Calculated properties

PBEsol predicts that Mn2IrCoGe2 [P-6m2, #187] (+2% biaxial strain in the (0001) plane) has a mean atomic volume of 13 Å³/atom.

PBEsol predicts that Pb2Sn8Se5Te5 [Cm] (-0.8% biaxial strain in the (001) plane) has an energy relative to the unstrained structure of 0.938 meV atom⁻¹ and an average in-plane stress (tensile positive) of -0.653 GPa.

bond-order (force field) predicts that ZnTe [F-43m] (+1.5% biaxial strain in the (001) plane) has a mean atomic volume of 28 Å³/atom. Measurements on unstrained ZnTe (F-43m) find a volume of 28.08 Å³/atom (diffraction).

optB88-vdW predicts that Al3Ta3N8 [R-3m, #166] has a harmonic average of the effective mass of holes over crystal directions of 0.663 mₑ.

r2SCAN+rVV10 predicts that Au3Cu4 [Imm2] (+2% biaxial strain in the (001) plane) has a density of states within about 0.2 eV of the Fermi energy of 0.273 states/eV per atom.

PBEsol gives CaPb2TeO6 [Fm-3m, #225] a formation enthalpy of -1.6 eV per atom.

EAM (force field) gives WMo [Cmmm, #65] (-4.5% biaxial strain in the (001) plane) (remark: without LO-TO splitting) a top zone-centre optical mode of 268 cm⁻¹.

LDA predicts that cubic CsSnBr3 [Pm-3m] (+0.5% biaxial strain in the (110) plane) (remark: doubtful: the gap is so narrow that the bands may be inverted) has a m_e* of 0.07 mₑ.